DFT results

We ran GGA-PBE on a Mn_Zn center in ordered Mg₀.₅Zn₀.₅O (P3m1) (1-in-9 replacement) and found that its a-axis length is 3.304 angstrom, its lattice constant c is 5.220 angstrom, its doped-site bond distance d_avg, averaged over the 4 nearest neighbours is 2.052 angstrom and its atomic volume change ΔΩ/Ω_0 is 0.493 %.

We ran HSE06@PBE on a Zn_Mg⁰ center in ordered Mg₀.₈Zn₀.₂Se (I4/m) (30 atoms per supercell) and found that its theoretical largest spacing between adjacent energy levels near the Fermi level is 1.632 eV and its theoretical HOMO-LUMO energy gap ΔE_HL is 1.632 eV.

When a V_Ni⁰ center in nickeline (nickel monoarsenide) (P6₃/mmc) (32 atoms per supercell) is calculated with GGA-PBEsol, the density of states within about 0.4 eV of the Fermi energy is 0.565 states/eV per atom.

When a Bi_Ti center in ordered SrHf₀.₅Ti₀.₅O₃ (I4/m) (1-in-4 replacement) is calculated with GGA-PBEsol, the a-axis length is 5.697 angstrom, the lattice constant c is 8.044 angstrom, the doped-site bond distance d_avg, averaged over the 6 nearest neighbours is 2.164 angstrom and the atomic volume change ΔΩ/Ω_0 is 3.504 %.

We ran HSE on a (110) slab of diamond (carbon) (hydrogen-terminated film, 11.4 Å thick) and found that its E_vac − E_CBM is 0.93 eV.

We ran GGA-PBEsol on ordered YAl₁.₅In₁.₅N₄ (R-3m) and found that its ρ_calc is 6.506 g/cc, its average nearest-neighbor distance is 2.214 angstrom, its a-axis length is 3.195 angstrom, its lattice constant c is 61.95 angstrom, its avg. distance from In to its 6 NNs is 2.316 angstrom and its avg. distance from Al to its 6 NNs is 2.145 angstrom.

We ran GGA-PBEsol on ordered Ti₀.₂₅Zr₀.₇₅S₂ (R-3m) and found that its ρ_calc is 3.683 g/cc, its average nearest-neighbor distance is 2.480 angstrom, its a-axis length is 7.262 angstrom, its lattice constant c is 17.12 angstrom and its avg. distance from Zr to its 6 NNs is 2.543 angstrom.

We ran r²SCAN on SnPb₃S₄ (Pm-3m) and found that its Voigt–Reuss–Hill shear modulus is 31.65 GPa, its Hill Young's modulus E_H is 80.27 GPa, its Poisson's ratio ν_H in the Hill approximation is 0.268, its polycrystalline longitudinal elastic wave velocity v_l is 3.812 km/s, its speed of sound (shear waves, polycrystal) is 2.145 km/s and its elastic Debye temperature θ_D is 239.2 K.

When an atomically thin sheet of tungsten(IV) sulfide (P6₃/mmc) (2 monolayers) is calculated with LDA, the E_vac − E_CBM is 4.16 eV. Experiment gives WS2 (R3m) an electron affinity of 3.62 eV (film, 1 layer, inverse photoemission with UPS).

We ran SevenNet-0 (machine-learned potential) on niobium digermanide (I4/mmm) and found that its ΔE_f is -0.26 eV atom⁻¹. As measured, NbGe2 (P6222) has a formation enthalpy of -20.8 kcal/mol (298 K).

We ran HSE06@PBE on Mg₃SSe₂(11-20) (P3m1) (film 6.2 angstroms in thickness) and found that its E_vac − E_CBM is 3.01 eV.

When an atomically thin sheet of ordered Sn₀.₅Ge₀.₅Te₁.₅Se₀.₅ is calculated with r2SCAN+D3(BJ) (remark: doubtful: it includes the strain energy of another functional's geometry), the E_mix (reference: SnGeSe₄ and SnGeTe₄ sheets of the same type) is 24.14 meV atom⁻¹.